When unstrained Ti (P63/mmc) is measured, the volume is 17.66 Å³/atom (diffraction). Within r2SCAN, alpha-titanium [P6_3/mmc] (+1% (11-20) biaxial strain) is found to have a volume per atom of 18 A^3/atom.

W4Cr9 [R-3m] was studied in PBEsol, where its frequency of the lowest Γ-point optical mode (negative values denote imaginary frequencies) equals 77.90 cm^-1.

Pb3Au2Zn2P4 [P-3m1] was studied in HSE06, where its mean density of states in a window of roughly ±0.4 eV centred on EF equals 0.146 states/eV per atom.

Within HSE06, Pd2TeSeS2 [P1] (P1 order with 56% unlike pairs) is found to have a calculated band gap Eg of 1.1 eV.